Calculated properties

Within r²SCAN, Zn substituting for Al in Co2AlSi2 in P-3m1 (1 in 9) is found to have a cell length a of 3.895 Å, a c of 4.583 Å, an average distance from the impurity site to the 6 nearest atoms of 2.378 Å and a relative change in volume per atom of 0.050 %.
The point defect Auᵢ× in rhombohedral InAuO₂ in R3̄m (relative to the pure elements, supercell of 28 atoms) was studied in r²SCAN, where its ΔE_f equals 2.82 eV.
Hf2TaS4Se2 in P-3m1 was studied in MS1 (remark: doubtful: it includes the strain energy of another functional's geometry), where its ΔE_f equals -1.32 eV/atom.
Within r²SCAN, tetragonal cesium uranate(100) in I4/mmm (4.4-Å-thick slab) is found to have a γ_surf of 0.49 J/m^2.
The (0001) surface of Au2AgZn4 in R-3m (6.9 Å film) was studied in GGA-PBEsol, where its theoretical E_gap equals 0.00 eV.
The point defect Vac(Cu)× in tetragonal cupric oxide in I4/m (32-atom supercell, O-rich conditions) was studied in GGA-PBEsol, where its ΔE_f equals -0.07 eV.
Within HISS, the point defect Ni(Ru) in hexagonal IrRu₃ in P6₃/mmc (1-in-18 replacement) is found to have a near-Fermi-level density of states (DOS, window half-width ≈ 0.4 eV) of 0.631 states/eV per atom.
Within r2SCAN+D3(BJ)-ATM, the point defect Vac(P)× in a sheet of ZrP₂O₆F₂ (relative to the pure elements, supercell of 33 atoms) is found to have a ΔE_f of 13.32 eV.
The (001) surface of Sc2W2C3 in C2/m (10.3 Å film) was studied in WC (remark: doubtful: it includes the strain energy of another functional's geometry), where its γ_surf equals 2.38 J/m^2.
The point defect Ga(Ge) (site 2 of 2) in monoclinic Ge₂Si₃C₃ in Pm (1-in-8 replacement) was studied in r2SCAN+SOC (remark: doubtful: it includes the strain energy of another functional's geometry), where its substitution energy equals -1.36 eV.
Br substituting for Se in TaMoS3Se in R3m (1 in 4) was studied in optB88-vdW, where its near-Fermi-level density of states (DOS, window half-width ≈ 0.4 eV) equals 0.451 states/eV per atom.
monoclinic Fe₄V₃TiTa₄ in P2/m was studied in r²SCAN, where its average volume per atom equals 13.9 A^3/atom.
Within LDA, the (101) surface of TiTaSi in P4/nmm (9.6 Å film) is found to have a theoretical E_gap of 0.00 eV.
Within HSE, a (11-20) film of Zn₂HgS₃ (approximately 8 Å thick, indexed in the ordered unit cell, with Te on the outermost S sites) is found to have a theoretical E_gap of 2.67 eV.
Within r²SCAN, the point defect Hᵢ× in monoclinic Zr₄Hf₃N₇ in C2/m (42-atom simulation cell) is found to have a largest displacement of a host atom of 0.168 Å.
tetragonal Ag₃La₅(110) in P4/mmm (13.3-Å-thick slab) was studied in HSE (remark: doubtful: it includes the strain energy of another functional's geometry), where its γ_surf equals 0.72 J/m^2.
Pd3AuTe8 in C2/m was studied in LDA, where its near-Fermi-level density of states (DOS, window half-width ≈ 0.4 eV) equals 0.515 states/eV per atom.
The (0001) surface of Mg3Bi2 in R-3c (11.5 Å film) was studied in HSE, where its EA equals 4.41 eV.
Within HSE, the (110) surface of PtCu4 in I4/mmm (5.8 Å film) is found to have a near-Fermi-level density of states (DOS, window half-width ≈ 0.2 eV) of 0.299 states/eV per atom.
orthorhombic cesium iodate in Pmn2₁ was studied in HSE12s, where its theoretical E_gap equals 4.58 eV. Measurements on CsIO3 (R3m) find a band gap of 4.2 eV (powder).
Within EAM (force field), tetragonal AgPd₂W in P4/mmm is found to have a K_0 of 127 GPa.
The point defect Hf(Zr) (10-fold site) in orthorhombic CuZr₂Si₄ in Cmcm (12.5% Hf-doped) was studied in r²SCAN, where its near-Fermi-level density of states (DOS, window half-width ≈ 0.4 eV) equals 0.248 states/eV per atom.
Within HSE, the point defect Hf(Y) in tetragonal BiY₂O₂ in I4/mmm (1-in-10 replacement) is found to have a near-Fermi-level density of states (DOS, window half-width ≈ 0.4 eV) of 0.107 states/eV per atom.
orthorhombic TiNi₆Si₂Ge₂ in Amm2 was studied in LDA (remark: doubtful: it includes the strain energy of another functional's geometry), where its formation energy referenced to the P6̄m2 phases of Ni₆TiGe₄ and Ni₆TiSi₄ equals -12.93 meV atom⁻¹.